formula	space group	system	functional	remark	result	expt.
LiO2	Pbca	-	TASK	-	theoretical minimum direct band gap 0.713 eV	-
rhombohedral FrKI2(10-10) surface	R-3m	9.0 Å thick film	HISS+SOC	-	theoretical minimum direct band gap 3.503 eV	-
hexagonal CsMgI3(10-10) surface	P6_3/mmc	21.1 Å thick film	HSE06	-	theoretical minimum direct band gap 4.421 eV	bulk CsMgI3 (CsNiCl3 type, P63/mmc): band gap = 4.8 eV (approximate value)
orthorhombic RbAu2PSe4(010) surface	I222	12.0 Å thick film	HISS	-	theoretical minimum direct band gap 3.019 eV	-
Mo2SeTe3	P2/m	sheet, 2 layers	HSE06	-	theoretical minimum direct band gap 1.469 eV; directionally averaged hole effective mass (harmonic mean) 0.583 m_e	-
rhombohedral Li3CuCl4(11-20) surface	R3m	3.8 Å thick film	r2SCAN+D3(BJ)	-	theoretical minimum direct band gap 3.895 eV	-
cubic TlCl(001) surface	Fm-3m	12.7 Å thick film	LAK	-	theoretical minimum direct band gap 3.478 eV	bulk TlCl (Pm-3m): smallest direct gap = 3.42 eV
Cs2MgSnTe4	I-42m	(100) surface, 4.5 Å film	N12-SX	-	theoretical minimum direct band gap 2.438 eV	-
Mg3Hf2TiN6	-	(100)-cut slab, film thickness ~13 Å, plane indexed on the ordered lattice	r2SCAN	-	theoretical minimum direct band gap 1.344 eV	-
orthorhombic TiGeTe4	Cmc2_1	freestanding sheet, layer number N = 1	rVV10	-	theoretical minimum direct band gap 0.455 eV	-
trigonal GeS	P3m1	freestanding sheet, layer number N = 1	HSEsol	-	theoretical minimum direct band gap 3.449 eV	bulk GeS (Pnma): smallest direct gap = 1.6 eV (single crystal, room-temperature absorption)
BaCa3Ge2	Pmc21	(110) surface, 4.3 Å film	HSE06	doubtful: the gap is so narrow that the bands may be crossed or inverted	theoretical minimum direct band gap 0.187 eV	-
cubic WSTe(001) surface	F-43m	5.1 Å thick film	HSE06	doubtful	theoretical minimum direct band gap 0.578 eV	-
monoclinic ordered NaCl0.8Br0.2(110) surface	C2/m	3.8 Å thick film	HISS	-	theoretical minimum direct band gap 5.890 eV	-
TaNO	C2/m	(001) surface, 12.8 Å film	PBE0@PBE	-	theoretical minimum direct band gap 3.803 eV	bulk TaNO (C2/m): smallest direct gap = 2.59 eV (powder, optical)
Cd2Hg3S2Te3	R3m	(11-20) surface, 4.4 Å film	HSE06	-	theoretical minimum direct band gap 2.279 eV	-
tetragonal Cs2SnCl3Br(100) surface	I4mm	11.0 Å thick film	PBEsol	-	theoretical minimum direct band gap 2.234 eV	-
cubic TaRu2In	Fm-3m	-	HSE06	doubtful	theoretical minimum direct band gap 0.496 eV	-
monoclinic InHBr(001) surface	C2/m	13.4 Å thick film	HSE03	-	theoretical minimum direct band gap 2.873 eV	-
Sr5N2S2	C2/m	(010) surface, 9.7 Å film	LDA	-	theoretical minimum direct band gap 0.712 eV	-
tetragonal ordered Ga0.2Al0.8N(100) surface	I-4	13.9 Å thick film	HSE06	-	theoretical minimum direct band gap 2.069 eV	-
orthorhombic ordered Cd0.5Hg0.5S(010) surface	Pmc2_1	14.3 Å thick film	PBEsol+D3(BJ)	-	theoretical minimum direct band gap 0.752 eV	-
rhombohedral CsInBr3	R-3	-	HSE06	-	theoretical minimum direct band gap 1.865 eV	-
K2S2O5	P21/m	-	HSE06	-	theoretical minimum direct band gap 4.923 eV	-
trigonal InSiS3	P-31m	freestanding sheet, 3-layer slab	HSE12s	-	theoretical minimum direct band gap 2.876 eV	-
Sr3Al2Sn4	C2/m	(010) surface, 4.5 Å film	v2-sregTM	doubtful: the gap is so narrow that the bands may be crossed or inverted	theoretical minimum direct band gap 0.120 eV	-
AgCuAl2Se4	I-42m	(100) surface, 14.0 Å film	PBEsol	-	theoretical minimum direct band gap 0.552 eV	-
tetragonal Pb4CdS5(110) surface	I4	12.9 Å thick film	HISS	-	theoretical minimum direct band gap 2.250 eV	-
Ruddlesden-Popper Ba2ZrO4	I4/mmm	-	HSE06	-	theoretical minimum direct band gap 4.809 eV	-
tetragonal KBH4	-	-	PBEsol+D3(BJ)	-	theoretical minimum direct band gap 6.296 eV	-
monoclinic ordered Si0.5Ge0.5(010) surface	Cm	d_slab = 5.9 Å, hydrogen termination	HSE06@PBE	-	theoretical minimum direct band gap 2.120 eV	-
trigonal GaSiO3	P-31m	-	HSE06	-	theoretical minimum direct band gap 5.409 eV	-